orthorhombic NdTiNbO6 (space group Pna21) was studied in DFT (r2SCAN), where its mass density equals 5.72 g cm⁻³ and its formation energy ΔEcp relative to the most competing phases equals 1 meV per atom.
monoclinic BiPO4 (space group C2) was studied in DFT-PBEsol, where its net magnetic moment μ equals 0.00 μ_B/atom.
Rb3Cl2 (space group R-3m) was studied in rev-vdW-DF2, where its net magnetic moment μ equals 0.00 μ_B/atom.
monoclinic SbO2F (space group Cc) was studied in r2SCAN+D4, where its formation energy from the elements equals -1.75 eV per atom.
Within DFT-PBE, SrIn3Ge (space group I4mm) (compare: mixture) is found to have a V_atom (PBE) of 28.75 Å^3/atom and a ΔEf (PBE) of -0.240 eV per atom.
hexagonal Rb6CdO4 (space group P63mc) was studied in DFT (r2SCAN), where its cell volume per atom equals 22.5 Å^3/atom.
Within hybrid DFT (HSE06), FeOCl-type ZrNCl is found to have a calculated min. direct gap of 2.92 eV. In the lab, ZrNCl (R-3m) shows a smallest direct gap of 3.4 eV (at an unstated temperature, by optical absorption).
Within DFT (LDA), monoclinic MgH3SCl3 (space group Pm) is found to have a TD-DFT optical penetration depth δp at λ = 30.4 nm of 292.5 nm, a TD-DFT optical penetration depth δp at λ = 58.4 nm of 12.6 nm, a reflectance at a wavelength of 30.4 nm from time-dependent density functional theory of 0.29 %, a reflectance at a wavelength of 58.4 nm from time-dependent density functional theory of 9.7 % and an optical penetration depth at 30.4 nm divided by that at 58.4 nm of 23.3.
zinc-blende ZnSe (space group F-43m) was studied in DFT (r2SCAN), where its electron band mass equals 0.13 m₀. In the lab, it shows an electron mass of 0.14 m_e (zincblende, 300 K).
Within DFT (r2SCAN), orthorhombic Ca2Pt2Hg (space group Immm) is found to have a formation energy from the elements of -0.89 eV per atom.
cubic Ba2HgWO6 (space group Fm-3m) was studied in hybrid DFT (HSE06), where its calculated min. direct gap equals 4.44 eV, its mass density equals 8.33 g cm⁻³ and its formation energy ΔEcp relative to the most competing phases equals 91 meV per atom.
Within DFT (r2SCAN), rhombohedral Ba2Rh3Cd (space group R-3m) is found to have a net magnetic moment μ of 0.00 μ_B/atom.
monoclinic ordered Zr0.5Ti0.5Te2 (space group P2/m) was studied in r2SCAN+rVV10, from the optical spectrum, where its intraband plasma frequency equals 2.28 eV.
Within r2SCAN+rVV10, orthorhombic NaMnBi (space group Cmcm) is found to have an electron band mass of 0.85 m₀.
Within DFT (r2SCAN), tetragonal SrScHO2 (space group P4/mbm) is found to have a mass density of 4.23 g cm⁻³, a formation energy ΔEcp relative to the most competing phases of 76 meV per atom and an E_coh per atom of 5.44 eV per atom.
orthorhombic BaAuSi (space group Immm) was studied in DFT (r2SCAN), where its cell volume per atom equals 27.6 Å^3/atom.
Within r2SCANh, Cu4TiS4 (space group I-42m) is found to have a calculated E_gap of 2.24 eV.
Within DFT (r2SCAN), cubic OsHg3 (space group Pm-3m) is found to have a formation energy from the elements of 0.77 eV per atom.
tetragonal Cs4PtH4 (space group I4/mmm) was studied in r2SCAN+rVV10, where its ω_max(Γ) without LO-TO splitting equals 1983 cm⁻¹, its frequency ω of the phonon with the highest infrared intensity equals 451 cm⁻¹, its IR intensity ratio I_max/ΣI equals 48 %, its IIR of the most intense line equals 4712 km/mol per formula unit and its total integrated infrared absorption intensity per unit volume equals 39.51 km/mol per Å³.
monoclinic ordered HfSe0.4S2.6 (space group P21/m) was studied in DFT (r2SCAN), where its electron band mass equals 0.37 m₀.
monoclinic MgZrBr4Cl2 (space group C2) was studied in r2SCAN+rVV10, where its mass density equals 3.63 g cm⁻³, its formation energy ΔEcp relative to the most competing phases equals 9 meV per atom and its E_coh per atom equals 3.86 eV per atom.
Within r2SCAN+rVV10, Rb2BaO2 (space group P-3m1) is found to have a mass density of 4.67 g cm⁻³, a formation energy ΔEcp relative to the most competing phases of 48 meV per atom and an E_coh per atom of 3.68 eV per atom.
tetragonal CsBr2Cl (space group P4/mmm) was studied in r2SCAN+rVV10, where its formation energy from the elements equals -1.13 eV per atom.
Within DFT (r2SCAN), tetragonal Y2CoGa8 (space group P4/mmm) is found to have a mass density of 6.77 g cm⁻³, a formation energy ΔEcp relative to the most competing phases of 20 meV per atom, an E_coh per atom of 3.72 eV per atom and a density of states at the Fermi energy of 0.33 per eV per atom.
Within DFT (r2SCAN), tetragonal PrPd5Cu2 (space group I4/mmm) is found to have a r2SCAN resistivity of a square wire of width 8 nm at 300 K of 19.4 μΩ·cm.
trigonal HfSb2O6 (space group P3) was studied in r2SCAN+rVV10, averaged at 300 K, where its direction-averaged hole mass equals 0.63 m₀.
cubic K3TlCl4 (space group Pm-3m) was studied in r2SCAN with spin-orbit coupling, where its valley splitting energy at the top of the valence band with the r2SCAN meta-GGA equals 0.000 meV.
Within DFT (r2SCAN), KB4N4 (space group P-6m2) is found to have a cell volume per atom of 19.7 Å^3/atom.
orthorhombic BaSr2 (space group Immm) was studied in DFT (r2SCAN), where its mass density equals 2.88 g cm⁻³, its E_coh per atom equals 1.86 eV per atom and its density of states at the Fermi energy equals 1.01 per eV per atom.
hexagonal YbAuSb (space group P63mc) was studied in r2SCAN+rVV10, where its cell volume per atom equals 23.6 Å^3/atom. Experiment gives it a volume of 23.99 Å³/atom (diffraction).
Within DFT (r2SCAN), monoclinic Ba5Zr5Ge2S19 (space group P21/m) is found to have a high-frequency relative permittivity of 7.82.
monoclinic BaZnB2O5 (space group C2) was studied in DFT (r2SCAN), where its hydrostatic piezoelectric coefficient dh equals 1.3 pC/N, its minimum principal piezoelectric strain coefficient for a field along the polar axis equals -3.6 pC/N, its largest shear component of the piezoelectric tensor dij equals 10.9 pC/N and its highest piezoelectric coupling k² for thickness-shear vibration equals 3.3 %.